With AM05, we obtain for kotulskite (palladium monotelluride) ([0001] axis strained uniaxially by -2.25%) a cell volume per atom of 20.8 Å³/atom. In experiments on unstrained PdTe (P63/mmc), the volume is 21.17 Å³/atom (diffraction). Calculations on YRh3Ga2 (space group P6/mmm) with r2SCAN (remark: doubtful) yield a D(E) averaged from about 0.2 eV below to about 0.2 eV above EF of 0.550 states/eV per atom. Calculations on LaAu2Ge2 (space group I4/mmm) with WC yield a D(E) averaged from about 0.2 eV below to about 0.2 eV above EF of 0.288 states/eV per atom. With LDA, we obtain for CsBaIrH6 (space group F-43m) a calculated lowest direct bandgap of 2.793 eV.